Computed values

Task: estimate the PET-OMat-S (machine-learned potential) result for FeO6SeSr2 in Fm-3m, #225 (remark: without LO-TO splitting).
Answer: highest zone-center phonon frequency 653 cm⁻¹

Task: estimate the DFT-PBEsol result for AlBN2 in R3m, #160 (remark: without LO-TO splitting).
Answer: highest zone-center phonon frequency 1022 cm⁻¹

Task: estimate the SevenNet-0 (machine-learned potential) result for NbSe5Ta in Pm, #6 (remark: without LO-TO splitting).
Answer: highest zone-center phonon frequency 263 cm⁻¹

Q: What does PET-OMat-S (machine-learned potential) give for rutile GeO2 in P42/mnm, #136 (remark: without LO-TO splitting)?
A: The highest zone-center phonon frequency is 781 cm⁻¹.
In the lab, GeO2 (P42/mnm) shows a highest zone-centre phonon of 873 cm⁻¹ (rutile-type, 300 K, micro-Raman spectroscopy).

Q: What does DFT-PBEsol give for CaH6Li2Sr in P4/mmm, #123 (remark: without LO-TO splitting)?
A: The highest zone-center phonon frequency is 1339 cm⁻¹.

Q: What does DFT (LDA) give for SnGe3Te4 in C2/m (remark: without LO-TO splitting)?
A: The highest zone-center phonon frequency is 157 cm⁻¹.

Task: estimate the DFT-PBE result for YScBN3 in P3m1 (remark: without LO-TO splitting).
Answer: highest zone-center phonon frequency 691 cm⁻¹

Task: estimate the DFT-PBEsol result for BaO6PbSn2 in P4/mmm, #123 (remark: without LO-TO splitting).
Answer: highest zone-center phonon frequency 716 cm⁻¹